DFT results

SrCaZn<sub>2</sub>O<sub>4</sub> (P2<sub>1</sub>/c, monoclinic) by DFT-r2SCAN -> theoretical band gap 2.80 eV
Mg<sub>6</sub>Cd<sub>2</sub>SeS<sub>7</sub> (P3m1, trigonal) by DFT-r2SCAN -> theoretical band gap 2.01 eV
HgGa<sub>2</sub>SiAs<sub>4</sub> (I-4, tetragonal) by DFT-HSE06 -> theoretical band gap 0.60 eV
LiCa<sub>2</sub>SbO (P4/mmm, tetragonal) by DFT-HSE06 -> theoretical band gap 0.95 eV
Sn6As7P (C2) by DFT-HSE06 -> theoretical band gap 1.11 eV
Th<sub>2</sub>SiH<sub>2</sub>S (P-6m2, hexagonal) by DFT-HSE06 -> theoretical band gap 0.00 eV
GaMo<sub>4</sub>Se<sub>4</sub>S<sub>4</sub> (F-43m, cubic) by DFT-HSE06 -> theoretical band gap 0.99 eV
LiCaN (P2<sub>1</sub>/c, monoclinic) by DFT-HSE06 -> theoretical band gap 2.61 eV
Mg5Al6O14 (P-1) by DFT-HSE06 -> theoretical band gap 6.65 eV
CeHf<sub>7</sub>O<sub>16</sub> (P-1, triclinic) by DFT-r2SCAN -> theoretical band gap 2.30 eV
LiAgBi<sub>2</sub>O<sub>4</sub> (Iba2, orthorhombic) by DFT-HSE06 -> theoretical band gap 2.23 eV
Ba<sub>2</sub>PrAsS<sub>2</sub> (I4/mmm, tetragonal) by DFT-HSE06 (remark: 4f levels left out) -> theoretical band gap 0.50 eV
GaBO<sub>3</sub> (P2<sub>1</sub>, monoclinic) by HSEsol -> theoretical band gap 6.17 eV
BeGa2O4 (I-42d) by HSEsol -> theoretical band gap 4.83 eV
Mg<sub>5</sub>SeS<sub>4</sub> (I4/mmm, tetragonal) by DFT-HSE06 -> theoretical band gap 3.51 eV
Ba<sub>6</sub>Gd<sub>2</sub>Te<sub>3</sub>O<sub>18</sub> (I4/mmm, tetragonal) by DFT-HSE06 -> theoretical band gap 4.82 eV
Pt<sub>2</sub>Au<sub>2</sub>Be (P6<sub>3</sub>/mmc, hexagonal) by DFT-r2SCAN -> theoretical band gap 0.00 eV
Mg3In2GaAs3Se3 (Pmm2) by DFT-HSE06 -> theoretical band gap 1.30 eV
Ca<sub>2</sub>Ge<sub>3</sub>O<sub>8</sub> (C2/m, monoclinic) by DFT-HSE06 -> theoretical band gap 5.06 eV
Cu<sub>2</sub>SnO<sub>3</sub> (P-1, triclinic) by DFT-r2SCAN -> theoretical band gap 0.06 eV
MgGeN<sub>2</sub> (P4<sub>1</sub>2<sub>1</sub>2, tetragonal) by DFT-HSE06 -> theoretical band gap 3.96 eV [expt.: MgGeN2 (Pna21): band gap 4.28 eV (film, optical transmittance)]
ZnSiF<sub>6</sub> (R-3, rhombohedral) by DFT-HSE06 -> theoretical band gap 8.60 eV
BaIn2P2 (R-3m) by G0W0 with spin-orbit coupling -> theoretical band gap 0.76 eV
ZnAl2GeSb4 (I-42m) by HSE06+D3 -> theoretical band gap 0.90 eV
Nb2W2AlC3 (P63/mmc) by DFT-r2SCAN -> theoretical band gap 0.00 eV
Y<sub>2</sub>ScIrS<sub>6</sub> (P2<sub>1</sub>/c, monoclinic) by DFT-r2SCAN -> theoretical band gap 1.00 eV
Ga3GeSbAs2 (Imm2) by DFT-HSE06 -> theoretical band gap 0.65 eV
Sb2O(SO4)2 (P41212) by DFT-HSE06 -> theoretical band gap 5.66 eV
Cd<sub>4</sub>SeS<sub>3</sub> (P-43m, cubic) by DFT-r2SCAN -> theoretical band gap 1.38 eV
GeSeS (P2<sub>1</sub>/c, monoclinic) by DFT-r2SCAN -> theoretical band gap 2.20 eV
CaCu2Au3 (P6/mmm) by DFT-PBEsol -> theoretical band gap 0.00 eV
CsSm<sub>5</sub>Te<sub>8</sub> (C2/m, monoclinic) by DFT-HSE06 (remark: 4f levels left out) -> theoretical band gap 1.52 eV